{"compound": "AuAlO2", "space_group": "#166", "method": "revPBE", "CBM effective mass [mₑ]": 0.52}
{"compound": "HfNbSe2Te2", "system": "two-dimensional structure", "method": "AM05", "E_f [eV/atom]": -0.8}
{"compound": "Ti7Cu3Al4", "space_group": "P4mm", "method": "PBEsol", "magnetization M [Bohr magnetons per atom]": 0.0}
{"compound": "ordered MoS1.5Se0.5", "space_group": "#160", "system": "-2% biaxial strain in the (0001) plane", "method": "PBE+D3(BJ)", "calculated E_gap [eV]": 0.7, "lab value": "MoS1.5Se0.5 (alloy, P63/mmc): optical gap 1.79 eV (1 layer, photoluminescence)"}
{"compound": "Sr2TiSnO6", "space_group": "#87", "method": "PBE0", "calculated E_gap [eV]": 5.3}
{"compound": "Li2Fe3TeO8", "space_group": "#186", "system": "+2.25% biaxial strain in the (0001) plane", "method": "PBE", "magnetization M [Bohr magnetons per atom]": 1.0}
{"compound": "HfSi3O8", "space_group": "#10", "method": "revPBE", "m_h* (harmonic average over directions) [mₑ]": 1.726}
{"compound": "SiSn", "space_group": "Imm2", "method": "HSEsol", "calculated smallest valence-to-conduction band gap at the same k-point [eV]": 0.264}
{"compound": "ReO3", "space_group": "#182", "system": "-3% biaxial strain in the (0001) plane", "method": "RPBE", "near-Fermi-level density of states (DOS, window half-width ≈ 0.2 eV) [states/eV per atom]": 0.243, "strain energy E_s [meV atom⁻¹]": 20.54, "mean in-plane normal stress in the tension-positive convention [GPa]": -8.847}
{"compound": "SrCaZr2O6", "space_group": "#44", "system": "at 20 GPa", "method": "PBE", "mean atomic volume [Å³ per atom]": 12}
{"compound": "NiCo2Ge2", "space_group": "#156", "method": "LDA", "mean atomic volume [Å³ per atom]": 12}
{"compound": "wurtzite CdTe", "space_group": "#186", "system": "started as wurtzite", "method": "r2SCAN", "E_f [eV/atom]": -0.6, "lab value": "CdTe (F-43m): formation enthalpy -0.479 eV/atom (single crystal, 298 K)"}
{"compound": "BaCaTa2O6", "space_group": "#123", "system": "at 10 GPa", "method": "LAK", "near-Fermi-level density of states (DOS, window half-width ≈ 0.2 eV) [states/eV per atom]": 0.235}
{"compound": "NbWSe4", "system": "two-dimensional structure", "method": "PBE", "near-Fermi-level density of states (DOS, window half-width ≈ 0.2 eV) [states/eV per atom]": 0.577}
{"compound": "YSc2N3", "space_group": "#164", "method": "CHGNet 0.3.0 (machine-learned potential)", "mean atomic volume [Å³ per atom]": 13}
{"compound": "TaCo7", "space_group": "P4/mmm", "method": "r2SCAN", "remark": "doubtful: it includes the strain energy of another functional's geometry", "E_f [eV/atom]": 0.0}
{"compound": "wurtzite AlAs", "space_group": "P63mc", "method": "GW (G0W0@LDA)", "calculated E_gap [eV]": 2.1, "lab value": "AlAs (F-43m): band gap 2.16 eV (approximate)"}
{"compound": "ordered W0.75Mo0.25Se2", "space_group": "#25", "system": "+3.6% uniaxial strain along [010], other dimensions held", "method": "GFN1-xTB (tight binding)", "remark": "doubtful", "m_h* (harmonic average over directions) [mₑ]": 1.237}
{"compound": "VFeBi", "space_group": "F-43m", "method": "SCAN", "E_f [eV/atom]": 0.2}
{"compound": "Mn2Fe2PdNi3", "space_group": "Pmmm", "system": "+1.5% uniaxial strain along [010]", "method": "PBE", "magnetization M [Bohr magnetons per atom]": 1.9}
{"compound": "Hf4Zr3Sn", "space_group": "#25", "system": "-1.5% uniaxial strain along [010]", "method": "MACE-MPA-0 (machine-learned potential)", "mean atomic volume [Å³ per atom]": 22}
{"compound": "NaCuTiN2", "space_group": "#115", "method": "r2SCAN", "mean atomic volume [Å³ per atom]": 14}
{"compound": "Cd3Sc2O6", "space_group": "#160", "method": "PBE", "m_h* (harmonic average over directions) [mₑ]": 0.805}
{"compound": "Ca2SbTaO6", "space_group": "#87", "system": "at 2 GPa", "method": "r2SCAN+D3(BJ)", "mean atomic volume [Å³ per atom]": 13}